## Cd2Hg3STe4 (space group Cm)
SG4 results
volume: 32 Å³/atom

## Tl3GaP4 (space group Pm)
SevenNet-0 (machine-learned potential) results
volume: 27 Å³/atom

## ZrIrAuIn (space group F-43m)
SCAN results
volume: 18 Å³/atom

## Ga2AlP2As (space group Cm)
GGA-PBEsol results
volume: 21 Å³/atom

## MgCd3O4 (space group P-43m)
LAK results
volume: 16 Å³/atom

## Sr2GeO4 (space group I4/mmm)
r²SCAN results
volume: 13 Å³/atom

## LaBiV2O8 (space group I-4m2)
PET-MAD-S 1.6+D3(BJ) (machine-learned potential) results
volume: 15 Å³/atom

## LaPtZn (space group P-6m2)
LAK results
volume: 24 Å³/atom

## K2NaLiSSe (space group Pmm2)
GGA-PBEsol results
volume: 25 Å³/atom

## CaAu2 (space group Imma)
PET-OMat-S (machine-learned potential) results
volume: 23 Å³/atom
experimental value: volume = 21.88 Å³/atom (diffraction)

## LaCoH6 (space group R-3m), ε_biax = -1% in the (0001) plane
LDA results
volume: 8 Å³/atom

## LaCdSi2 (space group P-3m1)
PET-MAD-S 1.6 (machine-learned potential) results
volume: 23 Å³/atom

## TaTi3Mo4 (space group Pmm2)
HSE results
volume: 16 Å³/atom

## 1T-NbTe2 (space group P-3m1)
optB88-vdW results
volume: 29 Å³/atom
experimental value: NbTe2 (C2/m): volume = 26.20 Å³/atom (diffraction)

## Al3InSi2O10 (space group Pnn2)
r2SCAN+rVV10 results
volume: 11 Å³/atom

## chalcopyrite CuGaSe2, under 1 GPa
GGA-PBEsol results
volume: 21 Å³/atom
experimental value: CuGaSe2 (I-42d) at ambient pressure: volume = 21.76 Å³/atom (293 K, diffraction)

## MgHg2Te3 (space group Imm2), under 4 GPa
PET-OMat-S (machine-learned potential) results
volume: 33 Å³/atom

## Al8PAs7 (space group R3m)
PET-OMat-S (machine-learned potential) results
volume: 23 Å³/atom

## HfVN2 (space group I4_1/amd)
r²SCAN results
remark: not the ground state
volume: 11 Å³/atom

## Ti4BN3 (space group Pm-3m)
r²SCAN results
volume: 10 Å³/atom

## TaMoGe2Si2 (space group Amm2)
SevenNet-l3i5 (machine-learned potential) results
volume: 15 Å³/atom

## AgSnSb (space group F-43m), +0.75% [001] uniaxial strain
PBEsol+D3(BJ) results
volume: 24 Å³/atom

## MgPd2Cu (space group Fm-3m)
LDA results
volume: 14 Å³/atom

## VPt (space group P4/mmm), +1% uniaxial strain along [001]
PBEsol+D3(BJ)-ATM results
volume: 14 Å³/atom
experimental value: unstrained VPt (P4/mmm): volume = 14.08 Å³/atom (diffraction)

## HfPdAgAl (space group F-43m), under 20 GPa
r2SCAN+SOC results
volume: 15 Å³/atom

## Ag2TlGaSSe3 (space group P1)
r²SCAN results
volume: 26 Å³/atom

## alpha-Ti3C2Si
SevenNet-0 (machine-learned potential) results
volume: 12 Å³/atom
experimental value: volume = 11.89 Å³/atom (diffraction)

## Zn2C (space group P63/mmc)
r2SCAN+SOC results
volume: 14 Å³/atom

## zinc-blende GaN (space group F-43m)
PET-OMat-S (machine-learned potential) results
volume: 12 Å³/atom
experimental value: GaN (P63mc): volume = 11.52 Å³/atom (diffraction)

## In2GaN3 (space group P-3m1), -2% biaxial strain in the (0001) plane
GGA-PBEsol results
volume: 11 Å³/atom

## WMnRuAl (space group F-43m)
LDA results
volume: 13 Å³/atom

## Mo3TiV2C6 (space group P3m1)
GGA-PBEsol results
volume: 10 Å³/atom